DFT results

With HSE06, we obtain for GdIn17SnSe8S9 (P3m1) a theoretical band gap of 1.09 eV.
With r2SCAN+rVV10, we obtain for Bi2V2WMoO14 (P-1) a theoretical band gap of 2.16 eV.
With HSE06, we obtain for Chevrel-phase ThMo6S8 a theoretical band gap of 1.40 eV.
With HSE06, we obtain for CsTi3Sn2Sb3 (P6/mmm) a theoretical band gap of 0.00 eV.
Calculations on Ti2AuN (P4/nmm) with r2SCAN yield a theoretical band gap of 0.00 eV.
Calculations on Ni7CoNSe15 (Cm) with HSE06 yield a theoretical band gap of 0.00 eV.
Calculations on PtZr2N2 (P-3m1) with HSE06 yield a theoretical band gap of 0.00 eV.
Calculations on defect chalcopyrite zinc gallium selenide with HSE06 yield a theoretical band gap of 2.57 eV. In experiments on it, the band gap is 2.2 eV (defect chalcopyrite, 298 K, approximate).
With G0W0 with spin-orbit coupling, we obtain for ordered BeGe0.5Si0.5N2 (Pc) a theoretical band gap of 6.72 eV.
Calculations on Nb4CuC3Bi (P3m1) with r2SCAN yield a theoretical band gap of 0.00 eV.
With HSE06, we obtain for Mg4As2O (I4/mmm) a theoretical band gap of 1.82 eV.
Calculations on GaAsSe (Pnma) with HSE06 yield a theoretical band gap of 2.03 eV.
With HSE06, we obtain for InAl2Sb3 (Cmc21) a theoretical band gap of 1.36 eV.
With HSE06, we obtain for samarium oxycarbonate (Sm2O2(CO3)) (Cmcm) (remark: 4f levels left out) a theoretical band gap of 5.80 eV.
With GW (G0W0@HSE06), we obtain for ordered In0.5Ga0.5Sb0.5As0.5 (P3m1) (start: HSE06) a theoretical band gap of 0.57 eV.
With r2SCAN+rVV10, we obtain for WTe2 (R3m) a theoretical band gap of 1.07 eV. In experiments on WTe2 (Pmn21), the band gap is 0.07 eV (nanostructure, 1 layer, micro-focus laser ARPES at 30-40 K).